Compound & Symmetry & System & Theory & Remark & Result & expt. \\
\hline
Zn$_3$MgSe$_2$Te$_2$ & P3m1, no. 156 & - & r2SCAN & - & lattice constant a 8.413 Å; c 13.97 Å & - \\
Cd$_3$Mg$_2$Te$_5$ (100) & Imm2, no. 44 & 4.6 Å thick film & TM & - & CBM depth below vacuum 3.16 eV & - \\
LaPd4ZnAl2 & R-3m & Ga substituting for Zn, 1 in 4 & PBEsol & - & substitution energy -0.16 eV & - \\
Cd$_2$KF$_5$ (100) & Immm, no. 71 & 3.5 Å thick film & r2SCAN+D3(BJ)-ATM & - & VBM depth below vacuum 7.24 eV & - \\
Mg2VO4 & Fd-3m & Nb substituting for Mg, 1 in 8 & PBEsol & - & substitution energy 1.97 eV & - \\
Ir5RhAl6 & Cmmm & (010) surface, 12.7 Å film & HSE06 & - & computed energy band gap 0.00 eV & - \\
Zn$_6$TiSc$_2$ (10$\bar{1}$0) & P6/mmm, no. 191 & 6.4 Å thick film & PBEsol & - & work function 4.25 eV & - \\
hcp Au (11$\bar{2}$0) & - & 4.3 Å thick film & HSE03 & doubtful: it includes the strain energy of another functional's geometry & specific surface energy 0.99 J m-2 & Au (fcc, Fm-3m): mean surface energy 1.4 J/m² (solid surface tension) \\
Sr$_2$H$_3$NO$_6$ & P$\bar{6}$2m, no. 189 & phosphorus atom occupying a nitrogen lattice site (P$_{\mathrm{N}}$), 25% P-doped & r2SCAN & - & computed largest eigenvalue gap in the neighborhood of the Fermi level 3.325 eV; computed energy gap between occupied and unoccupied states 3.325 eV & - \\
PdEuP (11$\bar{2}$0) & P6$_3$/mmc, no. 194 & 6.2 Å thick film & HSE12 & doubtful & work function 3.81 eV & - \\
CuAuNi$_2$ (100) & I$\bar{4}$m2, no. 119 & 3.7 Å thick film & PBEsol & - & mean nearest-neighbour (NN) spacing 2.447 Å; film thickness t from the outermost nuclear positions 2.388 Å; minimum atomic pair distance r$_{min}$ 2.387 Å & - \\
AgSbH$_4$F$_2$ & I4/mmm, no. 139 & - & SevenNet-0 (machine-learned potential) & - & incompressibility 21 GPa & - \\
ZrPtSSe3 & Pm & sheet, 1 layer & HSE06+D3 & doubtful & VBM depth below vacuum 5.90 eV & - \\
Lu$_2$Si$_2$O$_7$ & C2/m, no. 12 & tantalum atom occupying a lutetium lattice site (Ta$_{\mathrm{Lu}}$), substitution level 1/6 & r2SCAN+D3(BJ) & - & computed largest eigenvalue gap in the neighborhood of the Fermi level 4.060 eV; computed energy gap between occupied and unoccupied states 0.631 eV & undoped Lu2Si2O7 (C2/m): optical gap 7.15 eV (10 K, exciton peak in synchrotron VUV luminescence excitation) \\
Ti$_3$S & Cmcm, no. 63 & - & PBEsol & - & DOS near E$_F$ (about ±0.4 eV) 0.827 states/eV per atom & - \\
Th3P4-type La$_3$Se$_4$ & - & iodine atom occupying a selenium lattice site (I$_{\mathrm{Se}}$), substitution level 1/16 & r2SCAN & - & lattice constant a 9.160 Å; avg. dopant–NN distance (9 neighbors) 3.399 Å; atomic volume change ΔΩ/Ω$_0$ 1.797 % & - \\